Calculated properties

When C3 Ge9 Sn4 (P3m1, #156) is calculated with DFT (r2SCAN), the volume is 21.1 Å³/atom.

We ran DFT (PBE) on Nb1 O5 Ta1 (P2$_{1}$/m, #11) (uniaxially strained by +2.4% along [010], zero transverse strain) and found that its mean distance to the nearest neighbour is 1.952 Å, its shortest distance from O to its first shell of neighbours is 1.888 Å and its longest distance from O to its first shell of neighbours is 2.176 Å.

We ran PET-OMat-S (machine-learned potential) on Nb1 Ta1 Te8 (P422, #89) and found that its volume is 30.0 Å³/atom.

When CoRhAl (P3m1) is calculated with PW91, the net magnetic moment is 0.33 μB/atom.

We ran DFT (PBE) on Ba1 O6 Sr1 Ti2 (I4mm, #107) and found that its lattice constant a is 5.612 Å, its lattice constant c is 8.197 Å, its density is 5.360 g/cm³ and its mean distance to the nearest neighbour is 2.081 Å.

As measured, MgSiN2 (Pna21) has a smallest direct gap of 6.35 eV (film, optical transmittance). We ran DFT (r2SCAN) on orthorhombic MgSiN$_{2}$ (Pna2$_{1}$, #33) and found that its calculated smallest direct gap is 5.199 eV.

When C2 Pb1 Si1 (P3m1, #156) (38% unlike-species pairs, P3m1 ordering) is calculated with DFT (PBE), the density is 7.484 g/cm³, the mean distance to the nearest neighbour is 1.998 Å, the lattice constant a is 3.417 Å and the lattice constant c is 22.77 Å.

When F1 H2 In1 (P4/mmm, #123) (+1.5% uniaxial strain parallel to [001]) is calculated with PET-OMat-S (machine-learned potential), the volume is 15.8 Å³/atom.

When C3 N3 Nb2 Zr4 (P$\bar{3}$m1, #164) (+1.2% uniaxial strain parallel to [11$\bar{2}$0]) is calculated with DFT (PBEsol), the volume is 11.8 Å³/atom.

We ran DFT (PBE) on Mo2 W5 (Fmmm, #69) and found that its density of states within about 0.2 eV of the Fermi level is 0.494 states/eV per atom.

When Ge1 Pt2 Si1 (Pmc2$_{1}$, #26) (+1.5% uniaxial strain parallel to [010]) is calculated with LAK, the density of states within about 0.4 eV of the Fermi level is 0.229 states/eV per atom.

When Sn3CdO4 (C2/m) is calculated with rev-vdW-DF2, the lattice constant a is 4.899 Å, the lattice constant b is 4.633 Å, the lattice constant c is 23.33 Å, the density is 6.688 g/cm³, the mean distance to the nearest neighbour is 2.204 Å and the β of the conventional cell is 92.55 °.

When As1 B1 In1 P1 (Pmm2, #25) is calculated with DFT (r2SCAN), the lowest optical phonon at the zone centre (negative if imaginary) is 90.28 cm⁻¹.

When PbTi2GeO6 (P4mm) is calculated with DFT (r2SCAN), the hole mass (harmonic mean over directions) is 0.605 m_e.

We ran MACE-MPA-0 (machine-learned potential) on SnGe9 (R3m) and found that its volume is 24.5 Å³/atom.

In experiments on unstrained InSb (zinc blende, F-43m), the highest zone-centre phonon is 180 cm⁻¹ (Raman spectroscopy). When wurtzite InSb (P6$_{3}$mc, #186) (biaxially strained by +1% in the (10$\bar{1}$0) plane) is calculated with PET-MAD-S 1.6 (machine-learned potential) (remark: without LO-TO splitting), the highest zone-center phonon frequency is 174 cm-1.

When SnS2 (P42/mnm) is calculated with PET-OMat-S (machine-learned potential), the volume is 24.4 Å³/atom.

Experimentally, TiO2 (I41/amd) has a volume of 11.17 Å³/atom (diffraction). When anatase TiO2 (I41/amd) is calculated with DFT (PBE), the volume is 11.7 Å³/atom.

Measurements on Li2 S1 (Fm-3m) find a highest zone-centre phonon of 373 cm⁻¹ (powder, Raman spectroscopy). When Li2 S1 (Fm$\bar{3}$m, #225) is calculated with PET-OMat-S (machine-learned potential) (remark: without LO-TO splitting), the highest zone-center phonon frequency is 374 cm-1.

When Mo1 S4 Sn1 (Cmmm, #65) is calculated with PET-OMat-S (machine-learned potential) (remark: without LO-TO splitting), the highest zone-center phonon frequency is 338 cm-1.

When Cd1 Ga1 S4 Sb1 (I$\bar{4}$, #82) is calculated with DFT (PBEsol), the volume is 24.5 Å³/atom.

We ran DFT (PBEsol) on ZnSc$_{2}$O$_{4}$ spinel (biaxially strained by -2% in the (001) plane) and found that its volume is 11.5 Å³/atom.

Measurements on Au1 Li3 (Fm-3m) find a volume of 15.64 Å³/atom (diffraction). When Au1 Li3 (Fm$\bar{3}$m, #225) is calculated with DFT (PBEsol), the volume is 15.3 Å³/atom.

As measured, Si0.5Ge0.5 (diamond-type random alloy, Fd-3m) has a highest zone-centre phonon of 490 cm⁻¹ (film, 300 K, Raman scattering). We ran Tersoff (force field) on Ge1 Si1 (P$\bar{6}$m2, #187) (biaxially strained by -1.5% in the (10$\bar{1}$0) plane) (remark: without LO-TO splitting) and found that its highest zone-center phonon frequency is 522 cm-1.

When ε-ZrH$_{2}$ is calculated with DFT (PBEsol), the resistivity times mean free path, ρλ (in the basal plane) is 20.27 10⁻¹⁶ Ω m² and the resistivity times mean free path, ρλ (along c) is 18.23 10⁻¹⁶ Ω m².

When zinc-blende BeS (F-43m) (+0.75% uniaxial strain along [001]) is calculated with DFT (r2SCAN), the calculated smallest direct gap is 6.205 eV.

When Pb3 Si3 Sn2 (R3m, #160) is calculated with PET-OMAD-S (machine-learned potential), the volume is 30.8 Å³/atom.

When Al3 As1 P2 (P3m1, #156) is calculated with hybrid DFT (HSE06), the calculated smallest direct gap is 3.143 eV.

As measured, Ga (Cmce) has a volume of 19.59 Å³/atom (diffraction). We ran DFT (PBEsol) on Ga (Cmce, #64) and found that its volume is 19.4 Å³/atom.

We ran DFT (PBEsol) on Mo1 Nb1 O5 (Amm2, #38) (-1.5% uniaxial strain parallel to [001]) and found that its lattice constant a is 3.800 Å, its lattice constant b is 3.856 Å, its lattice constant c is 12.68 Å, its density is 4.806 g/cm³, its mean distance to the nearest neighbour is 1.900 Å and its shortest distance from Mo to its first shell of neighbours is 1.900 Å.

We ran MACE-MPA-0 (machine-learned potential) on Sr2RuNbO6 (I4/m) (-0.5% biaxial strain in the (001) plane) and found that its energy relative to the unstrained cell is 0.427 meV/atom and its mean in-plane stress, positive in tension is -1.071 GPa.

We ran DFT (LDA) on Li8 O6 Sn1 (P6$_{3}$cm, #185) and found that its density is 3.201 g/cm³, its mean distance to the nearest neighbour is 1.909 Å, its lattice constant a is 5.535 Å, its lattice constant c is 10.57 Å and its mean distance from the Sn site to its 4 nearest neighbours is 1.947 Å.